formula	symmetry	case	theory	remark	result	experiment
PbZnTe2	R-3m	-	HSEsol	-	calculated band gap 0.00 eV	-
W₂Mo₂Ru₃Rh	Pm	-	r2SCAN	-	calculated band gap 0.00 eV	-
ZrAu₂	I4/mmm	-	PBE	-	enthalpy of formation -0.61 eV atom⁻¹	-
LaCoAsO	P4/nmm	at a pressure of 4 GPa	LDA	-	density of states within about 0.2 eV of the Fermi energy 0.401 states/eV per atom; spin polarization P close to the Fermi level 13.04 %; maximum local spin moment 0.468 Bohr magnetons	-
ordered Cd₀.₅Zn₀.₅S	P3m1	ε_[0001] = +1%, uniaxial	PBEsol	-	avg. transverse strain εT -0.308 %	-
ReMo3Se8	Imm2	-	MACE-MPA-0 (machine-learned potential)	doubtful: it includes the strain energy of another functional's geometry	enthalpy of formation -0.52 eV atom⁻¹	-
V6CoNi	Pm-3	-	PBEsol	-	volume 12.2 Å^3/atom	-
TiTa₂Nb₂Ru₅	P4/mmm	at a pressure of 7.5 GPa	r2SCAN	-	a-axis lattice constant 3.036 Å; c 16.40 Å; ρ_calc 12.09 g/cc; ⟨dNN⟩ 2.668 Å; minimum distance from Ta to its nearest neighbors 2.651 Å; longest Ta bond length in the first coordination shell 3.347 Å	-
gallium(III) nitride	-	-	PBEsol	-	a-axis lattice constant 3.181 Å; c 5.184 Å; ρ_calc 6.120 g/cc; ⟨dNN⟩ 1.945 Å; minimum distance from Ga to its nearest neighbors 1.945 Å; longest Ga bond length in the first coordination shell 1.952 Å	a = 3.189, c = 5.185 Å (hexagonal), density 6.15 g/cm³ (wurtzite, 300 K)
TiNbAl₆	Cmmm	ε_[100] = -1%, uniaxial	PET-OMat-S (machine-learned potential)	without LO-TO splitting	highest-frequency Γ mode without LO–TO splitting 388 cm^-1	-
IrAl₃	R-3m	-	r2SCAN	-	a-axis lattice constant 2.878 Å; c 25.19 Å; ρ_calc 7.531 g/cc; ⟨dNN⟩ 2.623 Å; minimum distance from Al to its nearest neighbors 2.567 Å; longest Al bond length in the first coordination shell 2.878 Å	-
BaCaF4	P4/mmm	+3% biaxial strain in the (001) plane	HSE06@PBE	-	calculated minimum direct band gap 8.476 eV	-
Si2CGe	Pmn21	+1.5% biaxial strain in the (001) plane, other dimensions held	PBEsol	-	density of states within about 0.2 eV of the Fermi energy 0.127 states/eV per atom; energy difference ΔE with respect to the unstrained lattice 5.332 meV per atom; mean in-plane stress (negative in compression) 4.023 GPa	-
TaSbSe₅	I4mm	-	LDA	-	density of states within about 0.2 eV of the Fermi energy 0.448 states/eV per atom	-
HfSnSe₄	C2/m	(100) plane strained biaxially by +3.6%	PET-OMat-S+D3(BJ) (machine-learned potential)	-	energy difference ΔE with respect to the unstrained lattice 21.95 meV per atom; mean in-plane stress (negative in compression) 3.620 GPa	-
hafnia	P6₂22	-	PBE	-	relative energy (rutile phase = 0) 251.2 meV per atom	-
C40 tantalum disilicide	P6₄22	ε_[1-100] = -1.5%, uniaxial	PBE	-	density of states within about 0.2 eV of the Fermi energy 0.359 states/eV per atom	-
ordered Ta₀.₅Nb₀.₅N	P-6m2	-	PET-OMAD-S (machine-learned potential)	-	volume 10.7 Å^3/atom	-
CdSbS₂Br	C2/m	ε_[100] = -1.5%, uniaxial	r2SCAN	-	static dielectric constant κ 35.7	-
LaMn₃As₃	P6₃/mmc	-	PBE	-	a-axis lattice constant 4.280 Å; c 19.55 Å	-
hexagonal gadolinia	P-3m1	-	r2SCAN	-	calculated band gap 4.16 eV	Gd2O3 (cubic, Ia-3): band gap 5.4 eV
ordered Hf₀.₅Ti₀.₅O₂	C2/m	(010) plane strained biaxially by +1%	PBE	-	longest O bond length in the first coordination shell 2.150 Å; εzz (z normal to the (010) plane) -0.815 %	-
Al₄AsN₃	Cm	-	optB88-vdW	-	volume 13.5 Å^3/atom	-
GeAs₂S₂Te₂	R-3m	-	rev-vdW-DF2	doubtful	density of states within about 0.2 eV of the Fermi energy 0.080 states/eV per atom	-
Ti₅Nb₂N₇	C2/m	(010) plane strained biaxially by +1.5%	PET-OMat-S (machine-learned potential)	-	energy difference ΔE with respect to the unstrained lattice 6.924 meV per atom; mean in-plane stress (negative in compression) 7.182 GPa	-
thulium antimonide	F-43m	-	PBE	-	volume 43.3 Å^3/atom	TmSb (Fm-3m): volume 28.14 Å³/atom (diffraction)
MnNiCl₄	-	free-standing 2D crystal	r2SCAN+rVV10	-	VBM depth below vacuum 6.69 eV	-
SnZnSSe	-	sheet, +1% uniaxial strain in its plane, at right angles to a shortest lattice vector	HSE06	doubtful	E_vac − E_CBM 4.51 eV	-
ordered Hg₀.₄Zn₀.₆Se₀.₂Te₀.₈	Imm2	-	LDA	-	a-axis lattice constant 4.305 Å; unit-cell parameter b 4.323 Å; c 30.52 Å; ρ_calc 6.941 g/cc; ⟨dNN⟩ 2.614 Å; minimum distance from Zn to its nearest neighbors 2.474 Å	-
KScGa₈	C2/m	-	PET-OMat-S (machine-learned potential)	-	enthalpy of formation -0.18 eV atom⁻¹	-
Sr₂AlFeO₆	P4/mmm	-	PBEsol	-	enthalpy of formation -2.45 eV atom⁻¹	-
ordered Cd₀.₂₅Zn₀.₇₅S	P3m1	(0001) plane strained biaxially by -1.5%	PBEsol	-	εzz (z normal to the (0001) plane) 1.044 %	-